Simulation summary

Ni4AlSi (space group P-6) was studied in DFT (r2SCAN), where its V/N equals 11.0 Å^3/atom. Within DFT (r2SCAN), Be2CoOsV4 (space group Pm, monoclinic) is found to have a heat of formation of -0.20 eV atom⁻¹. Within r2SCAN+rVV10, Fe3(HPO4)2(OH)5·H2O (space group P1, triclinic) is found to have a heat of formation of -1.57 eV atom⁻¹. Within r2SCAN+rVV10, Rb4I3 (space group I4/mmm) is found to have a heat of formation of -1.41 eV atom⁻¹. Within DFT-PBE, AlBBe (space group F-43m, cubic) is found to have a heat of formation of -0.05 eV atom⁻¹. (SF3)(SOF2)(SO3F) (space group P1) was studied in r2SCAN+D4, where its net spin moment equals 0.00 μB/atom. Within DFT (r2SCAN), Hf2LaN3 (space group P-3m1, trigonal) (no spin) is found to have a V/N of 13.4 Å^3/atom. Within HSE06+D3, O4TaTl (space group I41/a, tetragonal) is found to have a net spin moment of 0.00 μB/atom. CaOs2P2 (space group I4/mmm, tetragonal) was studied in r2SCAN+rVV10, where its heat of formation equals -0.73 eV atom⁻¹. Cl3TlV (space group Pm-3m, cubic) was studied in r2SCAN+U, where its incompressibility equals 41 GPa. Within r2SCAN+rVV10, AuI4Tl (space group P21/c, monoclinic) is found to have a V/N of 38.0 Å^3/atom. Within DFT (r2SCAN), Ca3Cu3Ge4 (space group Cmcm, orthorhombic) is found to have a ρ_calc of 5.00 g/cm³, a decomposition energy (negative if stable) of 7 meV atom⁻¹, a cohesive energy of 3.85 eV atom⁻¹ and a density of states at the Fermi level of 0.37 per eV per atom. GdMgNi3Pt (space group R3m, rhombohedral) was studied in r2SCAN+rVV10, where its maximum on-site magnetic moment equals 7.08 Bohr magnetons, its net magnetization equals 0.83 T and its magnitude of the spin polarization at the Fermi level equals 38 %. Within DFT (r2SCAN), Zr2BI (space group P63/mmc) (no spin) is found to have a heat of formation of -0.75 eV atom⁻¹. Within r2SCAN+rVV10, CdGeTe4Tl2 (space group I-42m, tetragonal) is found to have a calculated band gap of 0.46 eV. Within DFT (r2SCAN), CeOs4B4 (space group P42/n) is found to have a rigidity modulus of 132 GPa and a Young's modulus of 341 GPa. KTP-type potassium germanyl phosphate was studied in DFT (r2SCAN), where its net spin moment equals 0.00 μB/atom. Within HSEsol, KS2Sb (space group C2/c, monoclinic) is found to have a calculated Eg^dir of 2.18 eV, a ρ_calc of 3.27 g/cm³ and a decomposition energy (negative if stable) of -31 meV atom⁻¹. Measurements on KS2Sb (C2/c) find a band gap of 1.67 eV (polycrystal, 300 K, database entry flagged as not calculated) and a density of 3.19 g/cm³ (direct density measurement). Within r2SCAN+rVV10, Cl2OOs (space group Immm, orthorhombic) is found to have a ρ_calc of 6.32 g/cm³, a decomposition energy (negative if stable) of -57 meV atom⁻¹ and a cohesive energy of 4.40 eV atom⁻¹. Within DFT (r2SCAN), AlCoFeTi (space group F-43m, cubic) is found to have a rigidity modulus of 149 GPa and a Young's modulus of 361 GPa. Os3V3W2 (space group Pm, monoclinic) was studied in DFT (r2SCAN), where its V/N equals 14.3 Å^3/atom. copper(I) chloride (space group Pnnm, orthorhombic) was studied in r2SCAN+rVV10, where its decomposition energy (negative if stable) equals 65 meV atom⁻¹. Within r2SCAN+rVV10, CsF6Re (space group P-1, triclinic) (remark: the magnetic order is undecided) is found to have a maximum on-site magnetic moment of 0.90 Bohr magnetons, a net magnetization of 0.17 T and an E(lowest non-FM order) − E(FM) of 1 meV per magnetic atom. LaGdPb (space group P63/mmc) was studied in DFT (r2SCAN), where its maximum on-site magnetic moment equals 7.86 Bohr magnetons, its net magnetization equals 1.09 T, its magnitude of the spin polarization at the Fermi level equals 88 % and its E(lowest non-FM order) − E(FM) equals 56 meV per magnetic atom. Within DFT (r2SCAN), Ca3Pt3CuAs4 (space group Pmmm) is found to have a V/N of 19.7 Å^3/atom. AgK3O2 (space group R-3c, rhombohedral) was studied in r2SCAN+rVV10, where its ρ_calc equals 3.36 g/cm³ and its cohesive energy equals 3.00 eV atom⁻¹. Experiment gives AgK3O2 (P212121) a density of 3.45 g/cm³ (single crystal). Within DFT (r2SCAN), CrTaV (space group Imma, orthorhombic) is found to have a ρ_calc of 11.00 g/cm³, a decomposition energy (negative if stable) of -10 meV atom⁻¹, a cohesive energy of 5.47 eV atom⁻¹ and a density of states at the Fermi level of 0.44 per eV per atom. AlCu2GaSe4 (space group I-4, tetragonal) was studied in r2SCAN+rVV10, where its ρ_calc equals 5.23 g/cm³, its decomposition energy (negative if stable) equals 0 meV atom⁻¹ and its cohesive energy equals 3.88 eV atom⁻¹. Within r2SCAN+rVV10, Cd3CsK2Sb3 (space group P63/mcm, hexagonal) is found to have a ρ_calc of 4.68 g/cm³, a decomposition energy (negative if stable) of 39 meV atom⁻¹ and a cohesive energy of 2.15 eV atom⁻¹. Within hybrid DFT (HSE06), La2O6W (space group I-42m, tetragonal) is found to have a calculated Eg^dir of 5.83 eV, a ρ_calc of 6.20 g/cm³ and a decomposition energy (negative if stable) of 94 meV atom⁻¹. TiFeH2 (space group Cmmm) was studied in DFT (r2SCAN), where its incompressibility equals 162 GPa. sodium stannate (space group C2/m, monoclinic) was studied in DFT (r2SCAN), where its ρ_calc equals 4.90 g/cm³, its decomposition energy (negative if stable) equals -107 meV atom⁻¹ and its cohesive energy equals 4.25 eV atom⁻¹.